Simulation summary

SevenNet-l3i5 (machine-learned potential) gives In2GaAlN4 (P-4m2) a volume of 13.5 Å³ per atom.
PBE+D3(BJ) gives Sb2Se3 (Pnma) (+3% uniaxial strain along [010]) a volume of 26.6 Å³ per atom. When unstrained Sb2Se3 (Pnma) is measured, the volume is 26.92 Å³/atom (diffraction).